Computed values

GGA-PBEsol predicts that Pt2Cu3 intermetallic (I4/mmm) has a volume of 12.9 Å³/atom.
MACE-MPA-0 (machine-learned potential) predicts that Sn3Hg3Se5Te (P3m1) has a volume of 26.7 Å³/atom.
EAM (force field) gives Ta7Pt6 intermetallic (R-3m) (-1% uniaxial strain along [11-20]) a volume of 17.3 Å³/atom.
r2SCAN+rVV10 predicts that C14H10Cl4FeO2S7 (P-1) (at 4 GPa) (remark: doubtful: the cell isn't fully relaxed) has a volume of 11.8 Å³/atom. In experiments on C14H10Cl4FeO2S7 (P-1) at ambient pressure, the volume is 14.71 Å³/atom (296 K, diffraction).